DFT results

| compound | symmetry | lab value | method | calculated energy band gap [eV] |
|---|---|---|---|---|
| orthorhombic C8H12B2N4O5 | P21212 | - | HSE | 4.84 |
| monoclinic Cs2Ge3Br8 | C2/m | - | HSE | 3.43 |
| triclinic MnC6O6N2H6S2F6 | P-1 | - | HSE | 5.76 |
| monoclinic MnAg3F6 | P21/c | - | HSE | 2.77 |
| trigonal PtNaCsF6 | P312 | - | HSE | 5.08 |
| trigonal Nb2Tl4O7 | P-3m1 | - | HSE | 3.04 |
| trigonal Ta2TiSe2S4 | P3m1 | - | HSE | 0.00 |
| monoclinic PdCu2K2Cl6 | C2/m | - | HSE | 1.81 |
| hexagonal KPb2C2O6F | P63/mmc | band gap = 3.9 eV (UV-vis absorption edge) | HSE | 4.47 |
| tetragonal PtMo | P4/mmm | - | r²SCAN | 0.00 |
| monoclinic CuBaKBr4 | P21/m | - | HSE | 3.96 |
| monoclinic Na5ClF4 | C2/m | - | HSE | 6.07 |
| hexagonal Ce3NaGeS7 | P63 | - | HSE | 2.89 |
| monoclinic UCaRb2S4 | P2/m | - | HSE | 2.54 |
| Ca2Cu3AuGe4 | P-4m2 | - | r²SCAN | 0.00 |
| monoclinic UBa2As3 | C2/m | - | HSE | 0.94 |
| orthorhombic Sn2Pd8Sb | Immm | - | r²SCAN | 0.00 |
| monoclinic FeNaGe2O6 | C2/c | - | HSE | 4.18 |
| cubic IrFeTaTi | F-43m | - | r²SCAN | 0.00 |
| PdSe | P63/mmc | PdSe (B34, P42/m): band gap = 0.2 eV (polycrystal, thermal gap, n-type) | HSE | 0.00 |
| orthorhombic MoVAlO7 | Pnma | - | HSE | 3.86 |
| LaRhSe | P3m1 | - | r²SCAN | 0.00 |
| orthorhombic Ag2BaGeSe4 | I222 | band gap = 1.57 eV (orthorhombic) | HSE | 0.92 |
| monoclinic SbAsP2 | Cm | - | r²SCAN+rVV10 | 0.16 |